Simulation summary

Formula, Space group, Case, expt., Method, Energy of formation [eV per atom]
BaCuSi, "P2₁3, cubic", -, -, r2SCAN, -0.35
Sr2AlO3F, P4/nmm, -, -, r2SCAN, -3.43
La₈Cu₇AsO₂₄, "Pm3̄m, cubic", -, -, r2SCAN+U, -2.34
Fe₂IrB₂, "P4/mbm, tetragonal", -, -, r2SCAN, -0.17
Al₂CS, "I4̄2d, tetragonal", -, -, r2SCAN+rVV10, -0.73
Ba₂SeO₅, "I4mm, tetragonal", -, -, r2SCAN+rVV10, -2.13
Na₂AuSb, "Cmcm, orthorhombic", -, -, r2SCAN, -0.56
Cu2BeSiTe4, I-42m, -, -, HSE06, -0.26
IrCdIn, "Pmmm, orthorhombic", -, -, r2SCAN, -0.20
Mn8FeNi9Al18, C2/m, -, -, r2SCAN, -0.49
Mn₂Fe₃Al₄, "P3̄m1, trigonal", -, -, r2SCAN, -0.23
Sr₂YNiPO₃, "P4/nmm, tetragonal", -, -, r2SCAN, -2.49
Nb₁₆Cl, "P4/mmm, tetragonal", spin-restricted, -, r2SCAN, 0.06
Zr₃Te₂S₄, "P3m1, trigonal", -, -, HSE06, -1.51
Nd₂InTe, "R3̄m, rhombohedral", -, -, r2SCAN+rVV10, -1.12
Ba₂MgBr₆, "P2₁/c, monoclinic", -, -, r2SCAN+rVV10, -2.27
Zr₄CN, "Imma, orthorhombic", -, -, r2SCAN, -1.03
Cs₂Pd₂Hg, "R3̄m, rhombohedral", -, -, r2SCAN+rVV10, -0.19
Ta₂Se₃, "P2₁/m, monoclinic", spin-restricted, -, r2SCAN+rVV10, -0.87
SiTeS, "P2₁/c, monoclinic", -, -, r2SCAN+rVV10, -0.39
SrAlGeH, "P3m1, trigonal", -, -, r2SCAN, -0.62
LaCuGa3, P4/nmm, -, -, r2SCAN, -0.56
YMgNi₂Ge₂, "P3̄m1, trigonal", -, -, PBEsol, -0.64
Mg₃ZnSe₄, "P4̄3m, cubic", -, -, r2SCAN+rVV10, -1.28
delta-NiIn, -, -, "NiIn (P6/mmm): formation enthalpy = -47.35 kJ/mol, or -0.2454 eV/atom (298.15 K, experimental value quoted from Schmid)", r2SCAN, -0.11
CdZn₇In₈Al₈O₃₂, "Fmm2, orthorhombic", -, -, r2SCANh, -2.26
SrAg6Si2, P4/mmm, -, -, r2SCAN+rVV10, -0.15
Mo₁₆Ni₃₁Ir, "Fmm2, orthorhombic", -, -, r2SCAN, -0.05
Ga8Al7BiAs8P8, P1, -, -, HSEsol, -0.45
Ta₄NiAl, "P4/mcc, tetragonal", -, -, r2SCAN, -0.23
Cd4Te2SeS, I-42m, -, -, r2SCAN+rVV10, -0.61
Pb₂TeCl₂, "P3̄m1, trigonal", -, -, r2SCAN+rVV10, -1.02